DFT results

At the LAK level, zinc-blende cadmium(II) oxide (-0.75% biaxial strain in the (001) plane) shows a mean atomic volume of 17.1 Å³/atom. In experiments on unstrained CdO (Fm-3m), the volume is 12.95 Å³/atom (diffraction).
At the r2SCAN meta-GGA level, NbLaPb₂O₆ (#25) shows a mean atomic volume of 17.5 Å³/atom.
At the SevenNet-0 (machine-learned potential) level, Fe₂KAs₂ (#139) (-0.5% uniaxial strain along [100]) shows a mean atomic volume of 19.9 Å³/atom.
At the r2SCAN meta-GGA level, Zn₂Y (#194) shows a mean atomic volume of 18.8 Å³/atom.
At the PBE+U level, Mn2FeV2O8 (Cmce) shows a mean atomic volume of 12.3 Å³/atom.
At the r2SCAN meta-GGA level, RuPdGe (P4/nmm) (remark: doubtful) shows a mean atomic volume of 15.4 Å³/atom.
According to PET-OMat-S+D3(BJ) (machine-learned potential), rutile GeO2 (P42/mnm) has a mean atomic volume of 9.6 Å³/atom. When it is measured, the volume is 9.26 Å³/atom (diffraction).
At the DFT (PBEsol) level, AlGa₂In₃As₆ (#21) shows a mean atomic volume of 25.3 Å³/atom.